Simulation summary

Y4AgZn [P4/mmm] by r2SCAN meta-GGA => volume 27 Å³/atom
Ni3C [R-3c], -1% uniaxial strain along [11-20] by HSEsol => volume 9 Å³/atom
tetragonal Mg1 S1 Se4 Zn4 [I-4m2, tetragonal], uniaxial strain ∥ [001]: -2% by DD-r2SCANH => theoretical VBM–CBM gap 3.2 eV
NaCa2SbO [P4/mmm] by r2SCAN meta-GGA => mean phonon thermal conductivity κph at a temperature of 300 K 5.527 W m-1 K-1, basal-plane (⊥ c) lattice thermal conductivity at room temperature 5.780 W m-1 K-1, c-axis κ_lat at room temperature 5.021 W m-1 K-1, direction-averaged lattice contribution to the thermal conductivity at room temperature with every element isotopically pure 5.588 W m-1 K-1
SnGe5Pb2 [R3m] by HSE06 hybrid DFT => enthalpy of formation 0.2 eV atom⁻¹
tetragonal Ag1 Mg1 Sn1 [I4mm, tetragonal], fixed AgInSn cell by WC (remark: doubtful) => average band velocity magnitude at EF 9.769 10⁵ m/s
ZnSe [R3m], -1% biaxial strain in the (0001) plane by Stillinger-Weber (force field) (remark: without LO-TO splitting) => top zone-centre optical mode 342 1/cm; vs experiment: unstrained ZnSe (zinc blende, F-43m): highest zone-centre phonon 205 cm⁻¹ (powder, 300 K, Raman scattering)
cubic Co3 Ni1 [Pm-3m, cubic], 4.5 GPa by HISS => volume 11 Å³/atom